Simulation summary

- Bi$_2$OSe$_2$ (P4/nmm), under 2 GPa pressure: rev-vdW-DF2 volume 23.5 Å³/atom
- ordered Sr$_{0.8}$Ca$_{0.2}$S (I4/mmm): r2SCAN second-order elastic constant C$_{13}$ 19.61 GPa, second-order elastic constant C$_{33}$ 122.3 GPa, second-order elastic constant C$_{44}$ 28.71 GPa, ν$_H$ 0.225, polycrystalline P-wave velocity 5.470 km s⁻¹, shear sound speed (polycrystalline) 3.259 km s⁻¹
- C2H5NO2 (P31), at 4 GPa: r2SCAN+D3(BJ) volume 6.8 Å³/atom; vs experiment: C2H5NO2 (P31) at ambient pressure: volume = 7.71 Å³/atom (100 K, diffraction)
- Cs4TlAs3 (Pmm2): PET-MAD-S 1.6 (machine-learned potential) polycrystalline shear modulus in the Voigt-Reuss-Hill approximation 6.94 GPa, modulus of elasticity (Hill average) 18.32 GPa, ν$_H$ 0.320, polycrystalline P-wave velocity 2.322 km s⁻¹, shear sound speed (polycrystalline) 1.194 km s⁻¹, Debye temperature derived from elastic moduli 115.5 K
- ordered Cd$_{0.8}$Mg$_{0.2}$S (I$\bar{4}$m2): PET-MAD-S 1.6+D3(BJ) (machine-learned potential) polycrystalline shear modulus in the Voigt-Reuss-Hill approximation 15.11 GPa, modulus of elasticity (Hill average) 41.90 GPa, second-order elastic constant C$_{11}$ 87.53 GPa, second-order elastic constant C$_{12}$ 40.59 GPa, second-order elastic constant C$_{13}$ 56.60 GPa, second-order elastic constant C$_{33}$ 71.75 GPa
- HfSe$_6$Ti$_2$ (P$\bar{3}$1m), P$\bar{3}$1m ordering, 67% unlike pairs: rev-vdW-DF2 electronic DOS in a window of about ±0.4 eV centered on the Fermi energy 0.355 states/eV per atom
- AgIn$_2$LiSe$_4$ (I$\bar{4}$): MACE-MPA-0 (machine-learned potential) (remark: without LO-TO splitting) highest Γ-point phonon frequency 309 1/cm
- K2AlGaSe4 (P1): r2SCAN-L (remark: doubtful: it includes the strain energy of another functional's geometry) ΔE relative to the C2 ordered structure (100% unlike pairs) -0.839 meV atom⁻¹
- MgO$_3$Sn (P4/mbm): r2SCAN median of the energy distribution of optical transitions 9.569 eV
- Au$_6$MgTa (P4/mmm): HISS (remark: without LO-TO splitting) highest Γ-point phonon frequency 213 1/cm
- O1-NiO$_2$: r2SCAN+D3(BJ) volume 9.7 Å³/atom
- AlCu$_2$Sr$_2$ (R$\bar{3}$m), (0001) biaxial strain, ε = +2.4%: optB88-vdW electronic DOS in a window of about ±0.2 eV centered on the Fermi energy 0.678 states/eV per atom